{"formula": "Ta₂Os₂Ga", "sg": "R3̄m, rhombohedral", "xc": "DFT-r2SCAN", "volume [Å³ per atom]": 15.5}
{"formula": "Be11B2C5", "sg": "P3m1", "xc": "r²SCAN+rVV10", "volume [Å³ per atom]": 6.7}
{"formula": "trinickel tellurate (Ni₃TeO₆)", "sg": "Cc, monoclinic", "xc": "r²SCAN+U", "net magnetic moment [μB per atom]": 0.20}
{"formula": "NaMnC4Sb", "sg": "Cmcm", "xc": "r²SCAN+rVV10", "net magnetic moment [μB per atom]": 0.00}
{"formula": "CsCa₂Br₅", "sg": "I4/mcm, tetragonal", "xc": "r²SCAN+rVV10", "density [g/cm³]": 4.04, "cohesive energy [eV/atom]": 3.81}
{"formula": "La2Co3Si", "sg": "R-3m", "xc": "DFT-r2SCAN", "volume [Å³ per atom]": 16.6}
{"formula": "LiPtIn", "sg": "Fdd2", "xc": "DFT-r2SCAN", "density [g/cm³]": 10.89, "energy above competing phases [meV/atom]": 69, "cohesive energy [eV/atom]": 3.80, "states at Fermi level [per eV per atom]": 0.27}
{"formula": "RbAuTe", "sg": "P63/mmc", "xc": "r²SCAN+rVV10", "net magnetic moment [μB per atom]": 0.00}
{"formula": "CaCu₄P₂", "sg": "R3̄m, rhombohedral", "xc": "DFT-HSE06", "calculated band gap [eV]": 0.00}
{"formula": "Pt₆BeHg₂", "sg": "P3̄m1, trigonal", "xc": "DFT-r2SCAN", "volume [Å³ per atom]": 16.1}
{"formula": "Na₂Sr₂(O₂)₃", "sg": "I2₁3, cubic", "xc": "DFT-r2SCAN", "formation energy [eV per atom]": -1.67}
{"formula": "KLaNbMoO₆", "sg": "C2/m, monoclinic", "xc": "DFT-r2SCAN", "volume [Å³ per atom]": 13.0}
{"formula": "TbPtGe", "sg": "Pnma, orthorhombic", "xc": "DFT-PBE", "formation energy [eV per atom]": -1.12}
{"formula": "LuYO₂I₂", "sg": "P4mm, tetragonal", "xc": "rev-vdW-DF2", "formation energy [eV per atom]": -2.80}
{"formula": "Ni₂CoSe₃", "sg": "P6₃/mcm, hexagonal", "xc": "r²SCAN+rVV10", "density [g/cm³]": 7.27, "energy above competing phases [meV/atom]": 47, "cohesive energy [eV/atom]": 4.12, "states at Fermi level [per eV per atom]": 0.36}
{"formula": "LaNiAl2", "sg": "Pnma", "xc": "DFT-r2SCAN", "density [g/cm³]": 5.42, "energy above competing phases [meV/atom]": 142, "cohesive energy [eV/atom]": 4.41, "states at Fermi level [per eV per atom]": 0.87}
{"formula": "LuAgAs₂", "sg": "P4/nmm, tetragonal", "xc": "DFT-r2SCAN", "volume [Å³ per atom]": 19.7}
{"formula": "Hf2Ti2Ag3", "sg": "I4/mmm", "xc": "DFT-r2SCAN", "density [g/cm³]": 9.92, "energy above competing phases [meV/atom]": 29, "cohesive energy [eV/atom]": 4.44, "states at Fermi level [per eV per atom]": 0.38}
{"formula": "wurtzite manganese monoxide", "xc": "r²SCAN+U", "lead of parallel spins with both orders on one structure [meV per magnetic atom]": -159.2, "change of the lead of parallel spins for each 1% more volume [meV per magnetic atom]": 8.17, "size of the moments with parallel spins over that in the opposed order": 1.02}
{"formula": "BaSbO₃", "sg": "Fm3̄m, cubic", "experiment": "smallest direct gap 2.54 eV (breathing-distorted cubic perovskite, powder, 300 K, diffuse reflectance spectroscopy)", "xc": "DFT-r2SCAN", "calculated band gap [eV]": 0.97}
{"formula": "CsKCdO₂", "sg": "C2/c, monoclinic", "xc": "DFT-r2SCAN", "electronic permittivity by r2SCAN": 3.52}
{"formula": "PbHgO₂", "sg": "R3̄m, rhombohedral", "xc": "DFT-HSE06", "calculated least direct gap [eV]": 2.71}
{"formula": "NaDyO₂", "sg": "C2/c, monoclinic", "xc": "DFT-r2SCAN", "volume [Å³ per atom]": 13.5}
{"formula": "ordered HfTe₀.₅S₁.₅", "sg": "P3m1, trigonal", "xc": "DFT-r2SCAN", "formation energy [eV per atom]": -1.57}
{"formula": "hexagonal GST-225", "sg": "P3̄m1, trigonal", "xc": "r²SCAN+rVV10", "volume [Å³ per atom]": 29.9}
{"formula": "Li2PbF6", "sg": "P-31m", "case": "element: Pb", "xc": "r²SCAN, harmonic", "root-mean-square displacement of Pb along one axis at 298 K by r2SCAN [Å]": 0.078}
{"formula": "RbFe(SeO4)2", "sg": "C2/m", "xc": "DFT-r2SCAN", "volume [Å³ per atom]": 17.2}
{"formula": "CrTiF₆", "sg": "P4/mmm, tetragonal", "xc": "r²SCAN+U", "remark": "the magnetic order is undecided", "net magnetic moment [μB per atom]": 0.50}
{"formula": "K2InGaTe4", "sg": "I-4", "xc": "DFT-r2SCAN", "volume [Å³ per atom]": 38.6}
{"formula": "BiCdO₂I", "sg": "P2₁/m, monoclinic", "xc": "r²SCAN+rVV10", "net magnetic moment [μB per atom]": 0.00}
{"formula": "NaLi₃GeO₄", "sg": "P2₁/m, monoclinic", "xc": "DFT-PBE", "formation energy [eV per atom]": -1.90}
{"formula": "Co₂VN₃", "sg": "Cmc2₁, orthorhombic", "xc": "DFT-r2SCAN", "largest atomic moment [μB]": 2.03, "magnetisation [T]": 0.00, "lead of parallel spins over the best other order [meV per magnetic atom]": -162}